Simulation summary

When K2ReCl3Br3 [R3m, rhombohedral] (+1.5% shear strain between [0001] and [1-100]) is calculated with HSE06@PBE, the largest local spin magnetic moment μ_spin is 2.204 μB.

We ran DFT-LDA on In3AlP4 [R3m, rhombohedral] (+2% biaxial strain in the (0001) plane) and found that its calculated bandgap energy is 0.75 eV. In experiments on In3AlP4 (alloy, P63mc), the band gap is 2.05 eV (nanostructure, 300 K, cathodoluminescence).

We ran PBE+U on Fe6MoO12 [P1, triclinic] and found that its total magnetic moment per atom is 0.00 Bohr magnetons per atom.

When PbCdTe2 [P3m1, trigonal] (at 1.5 GPa) is calculated with DFT-LDA, the a-axis lattice constant is 4.423 Å, the unit-cell parameter c is 8.525 Å, the density ρ is 6.609 g cm⁻³, the mean nearest-neighbour (NN) spacing is 2.801 Å, the minimum first-shell distance around Te is 2.718 Å and the largest Te–ligand distance in the first coordination shell is 2.989 Å.